DFT results

rhombohedral Cs₆I₄O [R3̄c] was studied in MACE-MPA-0 (machine-learned potential), where its Hill-averaged shear modulus GH equals 5.09 GPa, its VRH-averaged elastic modulus E equals 12.94 GPa, its elastic stiffness constant C11 equals 16.33 GPa, its elastic stiffness constant C12 equals 5.89 GPa, its elastic stiffness constant C13 equals 4.76 GPa and its elastic stiffness constant C33 equals 21.88 GPa.
Within PET-OMat-S (machine-learned potential), monoclinic Ag₃P₇Si [P2₁/m] is found to have a Hill-averaged shear modulus GH of 33.66 GPa, a VRH-averaged elastic modulus E of 86.84 GPa, an isotropic Poisson ratio (VRH) of 0.290, a longitudinal wave speed cL in a polycrystal of 5.034 km/s, an isotropic aggregate VS of 2.738 km/s and a Debye temperature derived from elastic moduli of 340.1 K.
Within PBE+rVV10L, zinc-blende GaSb [F-43m] is found to have a Hill-averaged shear modulus GH of 28.09 GPa, a VRH-averaged elastic modulus E of 70.37 GPa, an elastic stiffness constant C11 of 73.77 GPa, an elastic stiffness constant C12 of 34.19 GPa, an elastic stiffness constant C44 of 35.52 GPa and an isotropic Poisson ratio (VRH) of 0.253. As measured, it has a shear modulus of 34 GPa (polycrystal, 298 K), a Young's modulus of 76 GPa (sphalerite), a C11 of 88.39 GPa (298 K, ultrasonic wave velocities), a C12 of 40.4 GPa (ZnS type, single crystal, adiabatic), a C44 of 43.3 GPa (cubic, 298 K) and a Poisson's ratio of 0.31 (zincblende).
Within MACE-MPA-0 (machine-learned potential), trigonal Cd₂SeTe [P3m1] is found to have a Hill-averaged shear modulus GH of 12.62 GPa, a VRH-averaged elastic modulus E of 33.90 GPa, an elastic stiffness constant C11 of 54.41 GPa, an elastic stiffness constant C12 of 29.99 GPa, an elastic stiffness constant C13 of 23.16 GPa and an elastic stiffness constant C33 of 62.48 GPa.